First-principles data

formula	symmetry	system	theory	remark	result	experimental value
post-perovskite MgGeO3	Cmcm	external pressure of 4 GPa	DFT-HSE06	-	calculated bandgap energy 5.0 eV	MgGeO3 (Pbca) at ambient pressure: optical gap = 5.68 eV (polycrystal, 295 K, diffuse reflectance)
rhombohedral cobalt bismuth oxide (Co3BiO8)	R-3m	external pressure of 20 GPa	PBEsol+DMFT	-	long-time d-shell moment in the paramagnet (maximum over sites) 0.614 μ_B; highest instantaneous on-site magnetic moment of the d electrons 1.404 μ_B; ratio of the quasiparticle effective mass to the band mass 2.117	-
tetragonal MoNi5Al4 intermetallic	P4/mmm	+1.5% (001) biaxial strain	PET-OMat-S (machine-learned potential)	-	mean atomic volume 12 Å3/atom	-
NiZrGeAs	P4/nmm	+2.25% shear strain between [110] and [001]	DFT-PBEsol	-	near-Fermi-level density of states (DOS, window half-width ≈ 0.2 eV) 0.769 states/eV per atom; spin polarization near the Fermi level -14.87 %; largest local magnetic moment (spin contribution) 0.111 μ_B; strain energy E_s 2.448 meV/atom; tangential stress 2.230 GPa	-
orthorhombic Ta3Pd intermetallic	Cmcm	-	DFT-r2SCAN	-	near-Fermi-level density of states (DOS, window half-width ≈ 0.2 eV) 0.797 states/eV per atom	-
orthorhombic Fe7Pt intermetallic	Cmmm	+2% (010) biaxial strain	DFT-PBEsol	doubtful	strain energy E_s 10.73 meV/atom	-
tetragonal palladium indium tin antimonide (Pd4InSn2Sb)	I4/mmm	-	DFT-r2SCAN	-	mass density 9.040 g/cm^3; mean nearest-neighbor separation 2.731 angstrom; unit cell dimension a 5.482 angstrom; unit-cell parameter c 11.00 angstrom; average Pd-site bond length (6 nearest neighbors) 2.744 angstrom	-
monoclinic sodium copper fluoride (Na2CuF4)	P21/c	+2.4% (010) biaxial strain	DFT-HSE06	-	calculated bandgap energy 4.9 eV	-
triclinic C18H4Cl4As4S4	P-1	external pressure of 0.5 GPa	HSE06+D3(BJ)	-	calculated bandgap energy 1.6 eV	-
TiBi4	Ibam	-	r2SCAN+D3(BJ)	-	unit cell dimension a 7.260 angstrom; unit-cell parameter b 13.40 angstrom; unit-cell parameter c 5.814 angstrom; mass density 10.38 g/cm^3; mean nearest-neighbor separation 2.943 angstrom	-
orthorhombic Al2SiO5	Cmcm	-	HISS	-	average electron effective mass 0.44 m0	-
LaTaO4	Cmc21	-	WC	doubtful: it includes the strain energy of another functional's geometry	relative energy E_rel (reference: Pbca structure) -12.80 meV/atom	-
YAuO2	P63/mmc	-3% uniaxial strain along [11-20]	SCAN	-	mean atomic volume 16 Å3/atom	-
tetragonal cesium lanthanum tin oxide (CsLaSn2O6)	P4/mmm	-1.5% [001] uniaxial strain, lateral dimensions fixed	DFT-PBEsol	-	average electron effective mass 0.19 m0	-
trigonal Pt3Ti2S3Se7	P3m1	same cell size and shape as Zr2Pt3S3Se7	TM	-	calculated bandgap energy 0.0 eV	-
CsCl-type MoTa	-	-	PET-OMat-S (machine-learned potential)	without LO-TO splitting	highest-frequency Γ mode without LO–TO splitting 221 cm-1	-